Simulation summary

[r²SCAN] Rh3Tl2S2 (R-3m): calculated E_g (with SOC) = 0.00 eV
[r2SCAN+rVV10] AgSn2As3 (Cc): calculated E_g (with SOC) = 0.00 eV
[r²SCAN] LuU4O4S5 (I4/mmm): calculated E_g (with SOC) = 0.00 eV
[r²SCAN] YBi12O20 (I23): calculated E_g (with SOC) = 0.00 eV
[r²SCAN] Ba3Bi2MgO9 (P-3m1): calculated E_g (with SOC) = 0.00 eV
[r2SCAN+rVV10] InSbTe3 (P2_1/m): calculated E_g (with SOC) = 0.00 eV
[r2SCAN+rVV10] LaTe3 (Cmcm): calculated E_g (with SOC) = 0.00 eV; vs measured: band gap 0 eV (a metal, no gap)
[r²SCAN] YbCuAl2 (R-3m): calculated E_g (with SOC) = 0.00 eV
[r²SCAN] Pt2AuGa (P4/mmm): calculated E_g (with SOC) = 0.00 eV
[r²SCAN] Ba3SnSb2O9 (P-3m1): calculated E_g (with SOC) = 0.00 eV